First-principles data

AsN4O4Sb3 (P1, triclinic) by HSE06 → theoretical band gap 2.82 eV
RuTlF6 (R-3m), (11-20) surface, 11.6 Å film by SCAN+rVV10 → theoretical band gap 1.67 eV
(100) Cu2GeMgSe4 surface (I-42m, tetragonal), 8.6 Å slab by HSE06 → theoretical band gap 1.63 eV
AuGaSe2 (Pna21) by PBEsol → theoretical band gap 1.06 eV
(10-10) RhRu5 surface (R32, rhombohedral), 6.7 Å slab by HISS → theoretical band gap 0.00 eV
AuAg2SiSe4 (I-42m), (100) surface, 8.7 Å film by HSE06 → theoretical band gap 0.00 eV
(001) MoO4Zn surface (P2/c, monoclinic), 7.3 Å slab by HSEsol → theoretical band gap 3.79 eV; vs observed: MoO4Zn (P2/c): optical gap 3.17 eV (at an unstated temperature, by optical absorption, on a powder of microcrystals)
Pb2CdSe2Te (Immm) by MS-B86bl → theoretical band gap 0.00 eV
(100) HfOTi2 surface (Cmmm, orthorhombic), 11.4 Å slab by PBEsol → theoretical band gap 0.00 eV
MgZnAgF5 (Cmc21) by HSE06 → theoretical band gap 3.89 eV
(100) As2In3P surface (I-4m2, tetragonal), 4.3 Å slab by HSE06 → theoretical band gap 2.25 eV; vs observed: bulk As2In3P (alloy, F-43m): band gap 0.7 eV (0 K, transmission edge and photoluminescence)
MnPt3Sb8 (R-3), (0001) surface, 11.1 Å film by PBEsol+DMFT (remark: not the ground state) → theoretical band gap 0.00 eV